selenium dioxide (SeO2) in Pmc2_1, No. 26 | r²SCAN | volume 14.8 Å³/atom; vs expt.: SeO2 (P42/mbc): volume 14.75 Å³/atom (286 K, diffraction)
Ca4Al4Si4H3 in P3m1, No. 156 | r²SCAN | volume 18.4 Å³/atom
Mg3Ir2H7 in C2/m, No. 12 | PBEsol | volume 8.8 Å³/atom
K3Ag2Cl5 in Imm2, No. 44 | r²SCAN+rVV10 | volume 26.1 Å³/atom
Bi4Re2O13 in P21 | vdW-DF-cx | volume 15.7 Å³/atom
Cd2ZnO3 in Cmc2_1, No. 36 | r²SCAN | volume 14.6 Å³/atom
K4Li3Be3(BF4)F12 in P-43n, No. 218 | PBEsol | volume 15.0 Å³/atom
anti-NiAs-type rhodium monoboride | r²SCAN+rVV10 | volume 10.0 Å³/atom
CsHgScSe3 in Cmcm, No. 63 | r²SCAN+rVV10 | volume 29.1 Å³/atom
rock-salt ScP in Fm-3m | r²SCAN+rVV10 | volume 18.7 Å³/atom; vs expt.: volume 18.74 Å³/atom (diffraction)
Ba2AlSi3 in P-6m2, No. 187 | r²SCAN | volume 26.7 Å³/atom
Sc(CN2)F in Amm2, No. 38 | HSE06 | volume 12.7 Å³/atom